Calculated properties

DFT (PBEsol) gives cubic lithium copper germanide (LiCu2Ge) (space group No. 225) a C44 of 89.77 GPa and a Poisson's ratio from the Hill-averaged bulk and shear moduli of 0.308. SevenNet-0 (machine-learned potential) gives monoclinic CdMgH2O2F2 (space group No. 6) a mean atomic volume of 10.6 A^3/atom. DFT (r2SCAN) gives monoclinic sodium silver gold fluoride (Na3Ag2AuF6) (space group No. 12) a Debye temperature from elastic constants of 173.9 K. MACE-MPA-0 (machine-learned potential) predicts that hexagonal intermetallic NbRuIr (space group No. 194) has a Hill-averaged shear modulus GH of 103.2 GPa, an E_Hill of 278.8 GPa, a C11 of 493.0 GPa, a C12 of 296.3 GPa, a C13 of 174.2 GPa and a C33 of 543.4 GPa. HISS+SOC predicts that monoclinic SnSb2O6 (space group No. 15) has a calculated bandgap of 1.24 eV. LAK predicts that AgBiSBr2 (space group Cmcm) has a calculated bandgap of 1.01 eV. DFT (r2SCAN) gives tetragonal intermetallic TaTiPd2 (space group No. 99) a density of states within about 0.2 eV of the Fermi energy of 0.435 states/eV per atom and an avg. Fermi velocity vF of 4.381 10⁵ m/s. DFT (LDA) gives monoclinic silver cadmium bismuth oxide (Ag3Cd2BiO6) (space group No. 12) a density of states within about 0.4 eV of the Fermi energy of 0.249 states/eV per atom. DFT (PBEsol) predicts that tetragonal platinum zinc silicide (PtZnSi) (space group No. 129) has an electron-phonon resistivity at 300 K of 17.7 μΩ-cm. vdW-DF-cx gives rhombohedral Sc2S2Se (space group No. 166) (remark: without LO-TO splitting) an ω_max(Γ) of 352 1/cm. HSE06+D3(BJ) gives monoclinic CoAsO4 (space group No. 12) (at 2 GPa) a minimum optical phonon frequency ω_min at the Γ point (imaginary modes negative) of 253.5 1/cm. hybrid DFT (HSE06) gives rhombohedral vanadium zinc carbide (V2Zn2C) (space group No. 166) a mean atomic volume of 12.5 A^3/atom. hybrid DFT (HSE06) predicts that tetragonal intermetallic LaHfCu2 (space group No. 123) has a calculated bandgap of 0.00 eV. SCAN+rVV10 gives monoclinic Sn2Ge3Se6 (space group No. 5) a density of states within about 0.4 eV of the Fermi energy of 0.332 states/eV per atom. DFT (PBEsol) predicts that YCu4Ag (space group F-43m) has an electron-phonon resistivity at 300 K of 27.7 μΩ-cm. DFT (PBEsol) gives rutile SnO2 (space group No. 136) (at 5 GPa) a directionally averaged hole effective mass (harmonic mean) of 1.357 m0. DFT (r2SCAN) gives tetragonal intermetallic Sc6CuAuIn4 (space group No. 139) (+1.5% biaxial strain in the (001) plane) a lattice constant a of 4.788 Å, a c-axis length of 22.18 Å, a D_calc of 6.463 g cm⁻³, an average nearest-neighbor distance of 2.986 Å, a shortest Sc–neighbor distance in the first coordination shell of 2.879 Å and a longest Sc bond length in the first coordination shell of 3.386 Å. DFT (r2SCAN) gives tetragonal intermetallic YScZn2 (space group No. 123) a calculated bandgap of 0.00 eV. r2SCAN+rVV10 gives Mg5CdZn4Sn2 (space group I4/mmm) a calculated bandgap of 0.00 eV. DFT (r2SCAN) predicts that tetragonal ThNBr (space group No. 129) (-0.5% biaxial strain in the (001) plane) (remark: without LO-TO splitting) has an ω_max(Γ) of 588 1/cm. LMBJ gives monoclinic Ga2InSbAs2 (space group No. 8) a calculated direct gap Eg,dir of 0.690 eV. In the lab, unstrained NiO (Fm-3m) shows a volume of 9.12 Å³/atom (diffraction). r2SCANh predicts that rhombohedral nickel oxide (NiO) (space group No. 166) (-3% uniaxial strain along [1-100]) has a mean atomic volume of 8.9 A^3/atom. r2SCAN+D3(BJ) predicts that rhombohedral ordered Mg0.5Hg0.5S (space group No. 166) has a minimum optical phonon frequency ω_min at the Γ point (imaginary modes negative) of 83.14 1/cm, a ⟨ε∞⟩ of 5.440, a n_avg (long-wavelength limit, mean over directions) of 2.332 and a birefringence n∥ − n⊥ relative to the optic axis of 0.829. DFT (PBEsol) predicts that trigonal titanium tantalum gallium carbide (TiTaGaC) (space group No. 164) (-3% biaxial strain in the (0001) plane) has a minimum optical phonon frequency ω_min at the Γ point (imaginary modes negative) of 77.99 1/cm. DFT (PBEsol) gives Hg2Cd4SeTe5 (space group P3m1) a Hill-averaged shear modulus GH of 13.69 GPa, an E_Hill of 37.09 GPa, a C11 of 65.09 GPa, a C12 of 33.96 GPa, a C13 of 29.36 GPa and a C33 of 68.51 GPa. HISS gives cubic Ag3SO4F (space group No. 215) a CBM effective mass of 0.48 m0. DFT (r2SCAN) predicts that tetragonal copper mercury aluminum sulfide (CuHg2AlS4) (space group No. 121) has a heat of formation of -0.59 eV atom⁻¹. PET-OMat-S (machine-learned potential) gives orthorhombic TiZrGe2O8 (space group No. 71) (at 10 GPa) a mean atomic volume of 10.4 A^3/atom. DFT (PBEsol) gives trigonal cadmium zinc selenide (CdZn2Se3) (space group No. 157) a calculated bandgap of 0.88 eV. PET-MAD-S 1.6 (machine-learned potential) predicts that tetragonal intermetallic LaAg2Al2 (space group No. 139) (-0.75% biaxial strain in the (110) plane) (remark: doubtful: it relaxed to a cell whose proportions differ from the given one's by over 8%; without LO-TO splitting) has an ω_max(Γ) of 342 1/cm. DFT (LDA) predicts that orthorhombic intermetallic TaNbRu3 (space group No. 63) has a density of states within about 0.2 eV of the Fermi energy of 0.695 states/eV per atom. hybrid DFT (HSE06) gives rhombohedral intermetallic La4Cd3Ga (space group No. 166) (on the lattice of La4Zn3Ga) a density of states within about 0.2 eV of the Fermi energy of 0.966 states/eV per atom.